Simulation summary

## Sb<sub>2</sub>Se<sub>2</sub>Te (R-3m, No. 166), -1% uniaxial strain along [11-20]
HSE06+D3 results
mean atomic volume: 28.6 Å3/atom
observed: unstrained Sb2Se2Te (R3m): volume 28.79 Å³/atom (diffraction)

## Ru<sub>3</sub>Hf<sub>5</sub> (P4/mmm, No. 123)
DFT-r2SCAN results
bulk modulus B: 171 GPa

## ZrCu<sub>2</sub>Te<sub>3</sub> (Imm2, No. 44)
DFT-r2SCAN results
average electron effective mass: 0.90 m_0

## magnesium metagermanate (R-3, No. 148), R-3 order with 62% unlike pairs
DFT-HSE06 results
calculated bandgap energy: 3.12 eV
observed: MgGeO3 (Pbca): optical gap 5.68 eV (polycrystal, 295 K, diffuse reflectance)

## Al<sub>6</sub>MoTi (Cmme, No. 67), at 8 GPa
DFT-r2SCAN results
a-axis length: 5.275 Å
b lattice parameter: 8.255 Å
c: 10.55 Å
density: 4.421 g/cm3
average nearest-neighbor distance: 2.619 Å
mean Mo-site bond distance (CN = 12): 2.737 Å

## Pb2MgZnTe4 (Pmmm)
OFR2 results
remark: doubtful: it includes the strain energy of another functional's geometry
formation enthalpy: -0.39 eV per atom

## Co<sub>3</sub>CeB<sub>2</sub> (P6/mmm, No. 191), +3% biaxial strain in the (0001) plane
GAM results
electronic density of states near the Fermi level (within about 0.2 eV): 0.889 states/eV per atom
ΔE vs. the undeformed cell: 17.26 meV per atom
⟨σ<sub>∥</sub>⟩ (tension positive): 8.230 GPa

## CoLa (P6<sub>3</sub>/mmc, No. 194), +1% biaxial strain in the (0001) plane
DFT-PBEsol results
remark: doubtful
total magnetic moment per atom: 0.27 μB/atom

## Hf<sub>3</sub>B<sub>4</sub> (Immm, No. 71), at 15 GPa
HSEsol results
calculated bandgap energy: 0.00 eV

## Ga<sub>2</sub>Mn<sub>2</sub>Si (P-3m1, No. 164), no spin
DFT-PBEsol results
electronic density of states near the Fermi level (within about 0.4 eV): 1.245 states/eV per atom
total energy relative to the ferromagnetically initialized calculation: 169.0 meV per Mn atom

## PtNbTe<sub>4</sub> (P2/m, No. 10)
r²SCAN+rVV10 results
remark: doubtful: it includes the strain energy of another functional's geometry
formation enthalpy: -0.33 eV per atom

## Hg2Be3S4Se (I-4m2)
DFT-HSE06 results
calculated bandgap energy: 2.40 eV

## CuAuAl2Se4 (I-4), at 2 GPa
DFT-HSE06 results
mean atomic volume: 22.4 Å3/atom

## Ga6BAs7 (R3m), on the lattice of Al6BAs7
GW (G0W0 from r²SCAN) results
calculated bandgap energy: 0.66 eV

## AlInZrHf (P4mm, No. 99)
r²SCAN+SOC results
mean atomic volume: 20.2 Å3/atom

## C6H8N2O2 (P21/c), +1.2% biaxial strain in the (001) plane
r²SCAN+D3(BJ) results
maximum distance from N to its first-shell neighbors: 1.371 Å